Simulation summary

phonons alone in r²SCAN, at 300 K predicts that NaNi4P2 (P4_2/mnm) has an electron MFP at room temperature (r²SCAN, incl. SOC correction if any) of 5.5 nm and a resistivity due to electron-phonon scattering at room temperature of 24.36 micro-ohm cm. r²SCAN predicts that Cd4OSe3 (P-43m) has a V/N of 25 Å3/atom. r²SCAN predicts that BeCdGe2P4(100) (I-4) has a specific surface energy of 0.7 J/m2. r²SCANh predicts that AgCu2SbS4 (I-42m) has a net spin moment of 0.0 μB/atom. r²SCAN+U predicts that ZnMnSi2O6(010) (C2/c) has a specific surface energy of 0.9 J/m2. GGA-PBEsol predicts that La2Te (R-3m) (wavelength: 633, thickness: 10) has a ⟨σ_abs⟩/V over the 400–700 nm band for a small sphere in H₂O of 24.5 μm² per μm³, a ⟨σ_abs⟩/V over the 700–1350 nm band for a small sphere in H₂O of 9.0 μm² per μm³ and a ⟨ε_2^inter⟩ (λ = 800–2500 nm) of 29.5. r²SCAN predicts that HgBeSi2N4 (I-4) has a bulk modulus of 201 GPa. r²SCAN gives YCu3O4 (Pm-3n) a solar absorptance of a flat surface of 72 %, a visible light transmittance of a film 10 nm thick of 78 %, a quasi-static Q_LSPR (−ε_1/ε_2) at 633 nm of 0.00, a 633 nm reflectivity of 11 % and a CIELAB a* − b* of 3.9. Boltzmann equation in r²SCAN+rVV10 predicts that kermesite (antimony oxysulfide) (P-1) has a relative coherence contribution to the lattice thermal conductivity at room temperature (BTE, r2SCAN) of 11.00 %, a lattice thermal conductivity anisotropy ratio κ_max/κ_min at room temperature (BTE, r2SCAN) of 4.80, a minimum over directions of the lattice thermal conductivity κ_l at room temperature from r2SCAN Boltzmann transport of 0.90 W/m·K, an average phonon broadening relative to mode frequency at room temperature from the BTE with the r2SCAN functional of 2.70 % and an average lattice thermal conductivity at room temperature from the Boltzmann transport equation with r2SCAN of 2.12 W/m·K. r²SCAN+rVV10 predicts that In3Te2 (P-3m1) has a current spin polarization P (majority minus minority) of 0.00 %, a √⟨v_F²⟩ of 5.24 10⁵ m/s, a lowest intraband plasma frequency over all polarization directions of 3.16 eV, a product of bulk resistivity and electron mean free path of 27.1 10⁻¹⁶ Ω m², a best-axis ρλ product of 26.4 10⁻¹⁶ Ω m² and a ρ × λ (worst-case axis) of 27.5 10⁻¹⁶ Ω m². GGA-PBEsol gives half-Heusler NbCoSb (F-43m) a ΔH_f of -0.3 eV per atom. r²SCAN gives Dy3GaO6 (Cmc2_1) a ΔH_f of -3.5 eV per atom. HSE gives Ba3ZnO4 (Pnma) a calculated smallest valence-to-conduction band separation at the same k-point of 3.11 eV. r²SCAN+rVV10 gives a (001)-oriented surface of thallic arsenate (TlAsO4) (I4_1/a) a specific surface energy of 0.8 J/m2. HSE predicts that lanthanum silver oxysulfide (LaAgOS) (P4/nmm) has a V/N of 19 Å3/atom. As measured, it has a volume of 18.53 Å³/atom (diffraction). r²SCAN gives Zr4Ga2S (Pbam) a V/N of 21 Å3/atom. r²SCAN predicts that Pr6Ni2N (P2_1/c) has a V/N of 26 Å3/atom. Meep, on r²SCAN+rVV10 predicts that 4Hb-TaS2 (P63/mmc) has a WGP ER (λ = 365 nm) of 14.4 dB and a TM transmittance of the wire-grid polarizer at 365 nm of 74 %. phonons alone in r²SCAN, at 300 K predicts that Ca2Ni6As5 (I4/mmm) has an electron MFP at room temperature (r²SCAN, incl. SOC correction if any) of 3.5 nm and a r2SCAN electron-phonon resistivity at room temperature, SOC-corrected where applicable of 41.17 micro-ohm cm. r²SCAN+U gives Sr2ZnTeO6 (R-3) a ΔH_f of -2.3 eV per atom. r²SCAN gives C40 chromium disilicide(10-11) (P6_222) (nonmagnetic calculation) (remark: may be polar) a specific surface energy of 2.3 J/m2. r²SCAN gives TcCo2Ga4(111) (P4/mmm) a specific surface energy of 1.5 J/m2. r²SCAN predicts that BaBe2N2 (I4/mcm) has a theoretical density of 4.53 g/cm^3, a decomposition energy (negative if stable) of -109 meV per atom and a cohesion energy of 4.99 eV per atom. r²SCAN predicts that Bi2Sn2Te5 (P-3m1) has a modulus of rigidity (G) of 16 GPa and a tensile modulus of 40 GPa. Boltzmann equation in the hybrid HSE06+D3 gives vanadium oxymonochloride (VOCl) (Pmmn) (temperature: 300) a mean relative phonon linewidth at room temperature (BTE, HSE06) of 1.16 % and a relative coherence contribution to the lattice thermal conductivity at room temperature (BTE, HSE06) of 0.83 %. r²SCANh, of the electrons alone, at long wavelengths gives BaSbO2Cl (Cmcm) a double refraction of 0.134 and a n of 1.912. HSE predicts that cubic BaTiO3 (Pm-3m) has a V/N of 13 Å3/atom. In experiments on it, the volume is 12.89 Å³/atom (diffraction). r²SCAN gives CsAlTiO4 (Imm2) a ΔH_f of -3.1 eV per atom. r²SCAN predicts that Cu2CdO4 (I4_1/a) has an ε_elec from r2SCAN of 9.68. r²SCAN gives Ba8V7O22(0001) (R-3m) a specific surface energy of 0.6 J/m2. HSE gives β-magnesium molybdate a calculated smallest valence-to-conduction band separation at the same k-point of 5.43 eV, a calculated energy gap including spin-orbit interaction of 5.39 eV, a theoretical density of 3.79 g/cm^3 and a decomposition energy (negative if stable) of -27 meV per atom. In experiments on MgMoO4 (C2/m), the optical gap is 4.97 eV (the energy at which the edge's Urbach tails converge, from 100 to 500 K, by optical absorption, on a single crystal). r²SCAN gives HfSb(010) (Cmcm) a specific surface energy of 0.9 J/m2.